Calculated properties

## Ti3Mo3C2N4 [P3m1]
DFT (r2SCAN) results
enthalpy of formation: -0.91 eV per atom

## ZrTiSi2 [Pmmm]
LAK results
remark: doubtful: it includes the strain energy of another functional's geometry
enthalpy of formation: -0.37 eV per atom

## Fe2IrPd5 [I4/mmm], at 8 gigapascals
DFT (PBE) results
unit-cell parameter a: 5.378 Å
c lattice constant: 7.728 Å
volumetric mass density: 12.42 g/cm3
avg. NN distance rNN: 2.689 Å
mean distance d_avg of the 12 nearest atoms from the Pd site: 2.704 Å

## Zn2SSe [Amm2]
r2SCAN+rVV10 results
volumetric mass density: 5.064 g/cm3
avg. NN distance rNN: 2.463 Å
unit-cell parameter a: 3.568 Å
unit-cell edge length b: 3.549 Å
c lattice constant: 12.52 Å
mean distance d_avg of the 5 nearest atoms from the Zn site: 2.541 Å

## Ni7Au [P4/mmm]
EAM (force field) results
lowest zone-center optical phonon frequency (negative if imaginary): 102.8 1/cm

## NbZr2Mo3N6 [P3m1]
DFT (PBE) results
remark: doubtful
net spin moment: 0.05 μB per atom

## 4H-SiC [P63mc], +1% uniaxial strain along [0001], other dimensions held
GW (G0W0 from PBE) results
calculated direct band gap: 4.284 eV
experiment: unstrained SiC (3C, F-43m): smallest direct gap = 6.0 eV (298 K)

## Al2B2N3As [P-6m2]
DFT (r2SCAN) results
electron effective mass m*: 0.18 m0

## Mo3ReS8 [Imm2], at 1 gigapascals
DFT (PBE) results
average DOS within approximately ±0.4 eV of the Fermi level: 0.240 states/eV per atom

## TiVO4 [Cmmm], (100) plane strained biaxially by +1.6%
DFT (PBEsol) results
average DOS within approximately ±0.2 eV of the Fermi level: 0.495 states/eV per atom
spin polarization ratio near the Fermi energy: 98.89 %
maximum spin magnetic moment on a single atom: 0.749 μ_B
strain energy Es: 9.092 meV/atom
direction-averaged in-plane stress σip (positive for tension): 8.860 GPa

## SnPtS4 [C2/m], at 3 gigapascals
PBE+D3(BJ) results
V/N: 18.8 Å3/atom

## 2H-copper gallium oxide
DFT (PBEsol) results
remark: without LO-TO splitting
top zone-centre optical mode: 749 1/cm
experiment: CuGaO2 (rhombohedral delafossite, R-3m): highest zone-centre phonon = 729 cm⁻¹ (Raman spectroscopy)

## Ni2AsSb [P-6m2], at 4 gigapascals
DFT (PBEsol) results
average DOS within approximately ±0.2 eV of the Fermi level: 0.489 states/eV per atom
mean Fermi velocity ⟨vF⟩: 6.058 10⁵ m/s

## HfN [P63/mmc]
DFT (r2SCAN) results
remark: doubtful
mean Fermi velocity ⟨vF⟩: 7.008 10⁵ m/s

## sodium hydride (NaH) [Fm-3m]
DFT-LDA results
calculated direct band gap: 4.327 eV

## Mn2PI [Cm], uniaxial strain ε = -3% along [100]
DFT (r2SCAN) results
net spin moment: 0.00 μB per atom